Computed values

Compound; Space group; Case; measured; Theory; Result
CuN2Na5; I4/mmm; external pressure of 2 GPa; -; r2SCAN; calculated band gap 0.00 eV
O2Sn; Fd-3m; -2.4% uniaxial strain parallel to [110]; unstrained O2Sn (P42/mnm): volume = 11.92 Å³/atom (diffraction); BLYP; volume 16.3 Å³/atom